Computed values

Within DFT (r2SCAN), Ni3SiH (R-3c) is found to have a V/N of 8.8 A^3/atom.
Within vdW-DF-cx, bismuth scandium oxide (BiScO3) (R-3) is found to have a V/N of 13.7 A^3/atom. In experiments on BiScO3 (C2), the volume is 13.73 Å³/atom (diffraction).
Within r2SCAN+rVV10, Rb3TlNd4Te8 (R-3m) is found to have a V/N of 38.1 A^3/atom.
Within PBE0, Zn2Ti3O8 (P-1) is found to have a V/N of 10.6 A^3/atom.
chalcopyrite silver thioaluminate was studied in r2SCAN+rVV10, where its V/N equals 21.0 A^3/atom. As measured, AgAlS2 (I-42d) has a volume of 20.80 Å³/atom (diffraction).
Cs8KYZr3As8 (C2) was studied in DFT (r2SCAN), where its V/N equals 40.1 A^3/atom.
antimonic sulfide (Sb2S5) (Ama2) was studied in r2SCAN+rVV10, where its V/N equals 26.6 A^3/atom.
Within r2SCAN+U, NiTaO4 (I41md) is found to have a V/N of 10.7 A^3/atom.
Cs2AgTaTe4 (Fddd) was studied in r2SCAN+rVV10, where its V/N equals 40.2 A^3/atom.
Be2AlCN (R3m) was studied in DFT (r2SCAN), where its V/N equals 8.3 A^3/atom.
Within DFT (r2SCAN), CaNd3Sc4Te8 (R3m) is found to have a V/N of 28.9 A^3/atom.
InNb3S6 (P-62m) was studied in DFT (r2SCAN), where its V/N equals 20.8 A^3/atom.
Ta2WRe (Fm-3m) was studied in DFT (r2SCAN), where its V/N equals 16.4 A^3/atom.
Within DFT (r2SCAN), silver(I) tellurite (Ag2TeO3) (P21/c) is found to have a V/N of 15.3 A^3/atom. As measured, it has a volume of 15.13 Å³/atom (diffraction).
Ir2HfGa (I4/mmm) was studied in DFT-PBEsol, where its V/N equals 15.4 A^3/atom.
Within DFT (r2SCAN), Pd4H3 (Cmmm) is found to have a V/N of 9.6 A^3/atom.